DFT results

- TaCl$_{4}$ (#124): MACE-MPA-0 (machine-learned potential) V/N 28.4 Å³/atom; vs lab value: TaCl4 (C2/m): volume 24.57 Å³/atom (diffraction)
- 4H-SiC: DFT (PBE) V/N 10.5 Å³/atom; vs lab value: SiC (R3m): volume 10.35 Å³/atom (diffraction)
- alumotantite (AlTaO$_{4}$): PET-MAD-S 1.6 (machine-learned potential) V/N 10.0 Å³/atom; vs lab value: volume 10.06 Å³/atom (diffraction)
- ZrVAl6 (P4/mmm): DFT (PBEsol) V/N 15.8 Å³/atom